DFT results

| compound | symmetry | system | theory | remark | result | measured |
|---|---|---|---|---|---|---|
| CsLa2CuSe4 | Cmcm | - | r2SCAN | - | unit-cell edge length a 4.335 Å; b 15.17 Å; unit-cell parameter c 14.85 Å | a = 4.313, b = 14.959, c = 14.798 Å (153 K, X-ray diffraction, on the paper's own axes) |
| Cs2AgBiCl6 | I4/m | (100) surface, 7.5 Å film | PBEsol | - | ionisation energy 6.19 eV | Cs2AgBiCl6 (Fm-3m): ionisation energy = 6 eV (film, UPS) |
| Zn3MgSSe3 | P3m1, no. 156 | - | PBEsol | - | ΔEf -0.82 eV atom⁻¹ | - |
| NaReF6 | Fm-3m | (001) surface, 12.6 Å film | LDA | doubtful: it includes the strain energy of another functional's geometry | surface formation energy 0.33 J m-2 | - |
| o-silicon diphosphide | Pnma, no. 62 | two-dimensional structure, 3L | HISS | - | calculated E_gap 2.34 eV | bulk SiP2 (Pnma): optical gap = 2.06 eV (5.5 K, A-exciton photoluminescence) |
| TaRhO4 | P2/c, no. 13 | Mn_Rh defect, 1/4 substitution | r2SCAN+rVV10 | - | substitution energy -3.00 eV | - |
| Zn7HgS4Te4 | P3m1, no. 156 | Cu_i[0] defect, relative to the pure elements, supercell of 48 atoms | r2SCAN | - | energy of formation 1.18 eV | - |
| NiInO3 | Pnma, no. 62 | (001)-oriented surface, slab thickness = 10.2 Å | HSE06 | doubtful | electron affinity 6.11 eV | - |